Within r2SCAN+rVV10, orthorhombic cesium mercury plutonium selenide (CsHgPuSe3) (Cmcm, orthorhombic) is found to have a volume of 31.7 Å3/atom.
Within r2SCAN+rVV10, Cs2ZnCrS4 (Fddd) is found to have a volume of 29.4 Å3/atom.
tetragonal strontium ruthenium zinc nitride (Sr2RuZnN) (P4/mmm, tetragonal) was studied in r2SCAN, where its volume equals 22.0 Å3/atom.
tetragonal Ta2Ni2Zn intermetallic (P4/mbm, tetragonal) was studied in r2SCAN, where its volume equals 14.2 Å3/atom.
Within r2SCAN, tetragonal calcium rhodium arsenide (CaRh2As2) (P4/nmm, tetragonal) is found to have a volume of 17.9 Å3/atom.
Within r2SCAN, trigonal potassium indium zirconium fluoride (KInZrF6) (P-31c, trigonal) is found to have a volume of 18.9 Å3/atom.
monoclinic La8Zn2Al intermetallic (C2/m, monoclinic) was studied in r2SCAN, where its volume equals 31.1 Å3/atom.
tetragonal MnPtZn2 intermetallic (I4/mmm, tetragonal) was studied in r2SCAN, where its volume equals 14.2 Å3/atom.
Experimentally, La2WO6 (Pmn21) has a volume of 15.04 Å³/atom (298 K, diffraction). monoclinic lanthanum tungsten oxide (La2WO6) (C2/c, monoclinic) was studied in r2SCAN, where its volume equals 14.7 Å3/atom.
Sr2LaTaN4 (Pmn21) was studied in r2SCAN, where its volume equals 19.5 Å3/atom.
Within r2SCAN, orthorhombic calcium cobalt platinum silicide (CaCoPt2Si2) (Cmmm, orthorhombic) is found to have a volume of 15.5 Å3/atom.
CuInSeS (R3m) was studied in r2SCAN, where its volume equals 23.0 Å3/atom.
Within r2SCAN+rVV10, antiperovskite Sr3BiN is found to have a volume of 28.1 Å3/atom.
orthorhombic indium telluride (InTe3) (Cmcm, orthorhombic) was studied in r2SCAN+rVV10, where its volume equals 30.7 Å3/atom.
triclinic cobalt tantalum fluoride (CoTa2F12) (P-1, triclinic) was studied in r2SCAN+U+rVV10, where its volume equals 13.1 Å3/atom.
tetragonal lanthanum palladium platinum antimonide (LaPdPtSb2) (P4/nmm, tetragonal) was studied in r2SCAN, where its volume equals 23.0 Å3/atom.